Simulation summary

formula; space group; system; method; remark; mean atomic volume [Å³/atom]; measured
IrPtAl2; P4/mmm; -; HSE06 hybrid DFT; -; 14; -
CaC2N2Se2; C2/c; uniaxial strain ε = +3.6% along [010]; r2SCAN meta-GGA; -; 19; -
PbBrI; C2/m; -; vdW-DF; -; 41; -
WO3; Pnma; -; HSE12s+SOC; doubtful; 13; WO3 (P21/c): volume = 13.24 Å³/atom (diffraction)
CsAlSe3; Cc; (001) plane strained biaxially by +0.8%; PET-OMAD-S (machine-learned potential); -; 32; -
tetragonal GeO2; -; (110) plane strained biaxially by +1%; PET-OMAD-S (machine-learned potential); -; 10; unstrained GeO2 (P42/mnm): volume = 9.26 Å³/atom (diffraction)
In5Ga; C2/m; -; SevenNet-l3i5 (machine-learned potential); -; 26; -
NaSrInF6; P312; under 7.5 GPa; DFT (PBEsol); -; 14; -
Ag2GaBS4; I-4; -; DFT (PBEsol); -; 18; -
SrMgPt2Ga4; Amm2; -; DFT (PBEsol); -; 19; -
ZrW2S5Se; Cm; -; SCAN+rVV10; -; 20; -
K2YbCl4; I4/mmm; -; r2SCAN meta-GGA; -; 32; -